First-principles data

KCoO2 (#122) by r²SCAN+U+rVV10 => V/N 14.5 Å³ per atom [expt.: KCoO2 (P4/nmm): volume 14.36 Å³/atom (diffraction)]
MoO(OH) (#31), temperature: 300, mass of: H, mass: 16.0 by Boltzmann equation in r²SCAN+U, with H's mass set to 16 => mean relative phonon linewidth at 300 K (BTE, r2SCAN+U, one element's mass changed) 1.03 %, κC/(κP + κC) at T = 300 K (phonon BTE, r2SCAN+U, mass substitution on one element) 0.67 %, 4ph share of the total scattering rate of heat-carrying phonons at 300 K (r2SCAN+U phonon BTE, mass substitution on one element) 5.8 %, mean free path above which phonons carry half of the heat at 300 K (Boltzmann transport equation, r²SCAN+U, altered mass for one element) 65.9 nm
magnesium silicon nitride (#33), (010)-oriented surface by r2SCAN => specific surface energy 2.04 J/m²
wurtzite gallium(III) antimonide (#186), (10-10)-oriented surface by r²SCAN+rVV10 => ionization potential (IP) 4.64 eV [expt.: GaSb (F-43m): ionisation energy 4.8 eV (photoemission threshold)]
Sc4GaGe3O4 (#115), spin-orbit: if heavy by r2SCAN => e-ph-limited resistivity at 300 K, minimised over current direction 11.76 μΩ cm, resistivity anisotropy ρ_max/ρ_min 434.15, phonon-limited resistivity at 77 K from the Ziman formula (r2SCAN, including any spin-orbit correction) 2.88 μΩ cm, temperature coefficient of the phonon-limited resistivity at 300 K (r2SCAN, with any spin-orbit correction) 0.363 % per K, Drude relaxation time at 300 K (r2SCAN, with any spin-orbit correction) 7.1 fs, unscreened free-carrier plasma energy (r2SCAN meta-GGA, any SOC correction included) 6.25 eV
Ti2TaO2N3 (#63), temperature: 300 by r2SCAN => c-axis lattice thermal conductivity at 300 K from the Boltzmann transport equation with r2SCAN 11.27 W/(m·K)
arsenic(V) chloride (#59) by rev-vdW-DF2 => V/N 27.9 Å³ per atom
CuPd4O5 (#40) by r²SCAN+U => calculated density 7.78 g/cm3, formation energy with respect to competing phases 4 meV/atom
CaNiCo2O6 (#12), temperature: 300 by Boltzmann equation in r²SCAN+rVV10 => r²SCAN+rVV10 κl,avg at T = 300 K 30.7 W/(m·K), r2SCAN BTE phonon thermal conductivity κph in the direction of poorest heat conduction at 300 K 7.99 W/(m·K), ratio of κL in the most conductive direction to that in the least conductive at 300 K (Boltzmann transport, r²SCAN) 5.57, average phonon broadening relative to mode frequency at 300 K from the BTE with the r2SCAN functional 0.47 %, Wigner coherence term as a fraction of the total lattice thermal conductivity at 300 K (r2SCAN, Boltzmann transport) 0.86 %
Zn2Mo3O8 (#186) by r²SCAN+U => elastic shear modulus 75 GPa, Young modulus 199 GPa
ZnInAl3As4Se (#1) by HSE06 => calculated minimum direct band gap 1.90 eV, calculated energy gap including spin-orbit interaction 1.79 eV, calculated density 4.43 g/cm3, formation energy with respect to competing phases 11 meV/atom
Ta2V3Ge (R-3m) by r2SCAN => calculated density 10.88 g/cm3, formation energy with respect to competing phases 31 meV/atom, cohesive energy Ec 5.91 eV per atom, D(EF) 0.84 per eV per atom
Ba3Ti3O6(BO3)2 (#189) by r2SCAN => calculated band gap 2.64 eV
orthorhombic zinc silicon nitride (#33), (110)-oriented surface by r2SCAN => ionization potential (IP) 5.03 eV
ordered ZnSb1.5As0.5 (#76), (104)-oriented surface by r2SCAN (remark: may be polar) => specific surface energy 0.48 J/m²
Au2Sn (#164) by r²SCAN+rVV10 => elastic shear modulus 15 GPa, Young modulus 44 GPa
ZnSb2 (#92), temperature: 600, bands: hse06, carriers: holes, doping: 19 by phonons at Γ and the response to a field (r²SCAN) => static dielectric constant used in AMSET 13.6, polar phonon effective energy ħω_eff 20 meV
TaSi2P4 (#194) by Eliashberg theory (on r²SCAN's linear response, with PBEsol's spin-orbit correction) => r2SCAN electronic specific heat coefficient γ, including any spin-orbit correction 9.41 mJ/(mol K²), r2SCAN superconducting critical temperature from the anisotropic Eliashberg equations with any spin–orbit coupling (SOC) correction applied 7.6 K, EPC constant λ 0.89, superconducting transition temperature from isotropic Eliashberg theory 5.9 K, r2SCAN pairing gap variation over the Fermi surface, with spin-orbit correction if any 92 %, r2SCAN London penetration depth λL in the clean limit, including any SOC correction 129 nm
WOsB2 (P-6m2) by r2SCAN => ΔEf -0.18 eV per atom
HfTa2N2 (#194) by r2SCAN => ΔEf -1.29 eV per atom
(NO2)SbF6 (Cmmm) by the Bethe-Salpeter equation for an X-ray absorption spectrum (on r²SCAN's bands) => BSE-calculated cross-section σ at the first peak of the oxygen K-edge NEXAFS spectrum 7.69 Mb
Ta3O2 (#123), (111)-oriented surface by r2SCAN => work function 4.02 eV
Ba2CdNbO6 (#225) by r²SCAN, from the Fermi surface => average plasma frequency ωp 2.49 eV
CsGa6Sb7 (P21) by r²SCAN+rVV10 => total magnetic moment per atom 0.00 μB per atom